## Al2In2BP5 (space group Cm, no. 8), +2.4% biaxial strain parallel to (010)
HSE06 results
calculated lowest direct bandgap: 1.584 eV
energy difference ΔE with respect to the unstrained lattice: 14.04 meV per atom
average in-plane normal stress (+ tensile, − compressive): 4.556 GPa

## Mg4BeS5 (space group R3m, no. 160)
HSE06 results
calculated lowest direct bandgap: 4.580 eV

## C12H12Cl4N2Pt (space group P-1)
rVV10 results
calculated lowest direct bandgap: 0.955 eV

## ordered Zr0.5Ti0.5GeO4 (space group I-4, no. 82)
r2SCAN results
calculated lowest direct bandgap: 3.079 eV

## TlBiS2 (space group R3m)
HSE06 results
calculated lowest direct bandgap: 1.238 eV
directionally averaged hole effective mass (harmonic mean): 0.391 mₑ
expt.: TlBiS2 (R-3m): band gap 0.4 eV

## LiClF6 (space group R-3, no. 148)
PBEsol+D3 results
remark: doubtful: it relaxed to a cell whose proportions differ from the given one's by over 8%
calculated lowest direct bandgap: 2.883 eV

## AlKSiO4 (space group I-4, no. 82), -1% biaxial strain parallel to (001)
mBEEF results
calculated lowest direct bandgap: 5.450 eV

## ordered WS0.5SeTe0.5 (space group P3m1, no. 156), -0.8% biaxial strain parallel to (0001)
HLE17 results
calculated lowest direct bandgap: 0.711 eV

## pre-perovskite lead titanate, at 5 GPa
HSE06 results
calculated lowest direct bandgap: 3.278 eV

## LaRb2SbTe3S (space group Pm, no. 6)
evGW@r2SCAN results
calculated lowest direct bandgap: 2.738 eV

## Föppl-structure lithium peroxide, under uniaxial strain of -0.75% in the [1-100] direction
GLLB-SC results
calculated lowest direct bandgap: 4.659 eV
expt.: unstrained LiO (P63/mmc): optical gap 3.0 eV (powder, 295 K, UV/Vis diffuse reflectance)

## HfClI3 (space group P63mc, no. 186), with the lattice vectors of TiClI3
HSE06+D3 results
calculated lowest direct bandgap: 3.961 eV

## Mg3Al2Se6 (space group R3)
r2SCAN0 results
calculated lowest direct bandgap: 4.236 eV

## Cu4CdHgSn2Te8 (space group Amm2), at 8 GPa
SCAN0 results
calculated lowest direct bandgap: 1.290 eV

## LiKCsSb (space group P21/m, no. 11)
PBEsol results
calculated lowest direct bandgap: 1.206 eV

## PbCdLi2O4 (space group P2/m, no. 10)
TPSSh results
calculated lowest direct bandgap: 1.657 eV

## YSc4GaN6 (space group P3m1)
optB88-vdW results
calculated lowest direct bandgap: 1.136 eV

## CdSiCl6 (space group R-3, no. 148)
HSE06 results
calculated lowest direct bandgap: 3.820 eV
Hill shear modulus: 15.69 GPa
Hill Young's modulus E_H: 39.97 GPa
elastic stiffness constant C11: 44.49 GPa
elastic stiffness constant C12: 13.94 GPa
elastic stiffness constant C13: 22.11 GPa

## Zn2MgCl6 (space group C2/m, no. 12), -1.5% biaxial strain parallel to (001)
PBE0 results
calculated lowest direct bandgap: 6.821 eV

## oxygen difluoride (space group Pnma, no. 62), at 8 GPa
HSEsol results
calculated lowest direct bandgap: 4.874 eV

## HgAgPS2O2 (space group C2, no. 5)
HSE06 results
calculated lowest direct bandgap: 3.255 eV
directionally averaged hole effective mass (harmonic mean): 0.883 mₑ

## wurtzite zinc sulfide (space group P63mc, no. 186), B4-type starting model
LDA results
calculated lowest direct bandgap: 1.899 eV
expt.: band gap 3.91 eV (2H, 2 K, gap at Gamma)

## Ti2Br5F (space group Amm2)
r2SCAN results
calculated lowest direct bandgap: 0.525 eV

## C10H10F4N2Zn (space group P21/c, no. 14)
HSE06+D3(BJ) results
calculated lowest direct bandgap: 3.903 eV
directionally averaged hole effective mass (harmonic mean): 4.291 mₑ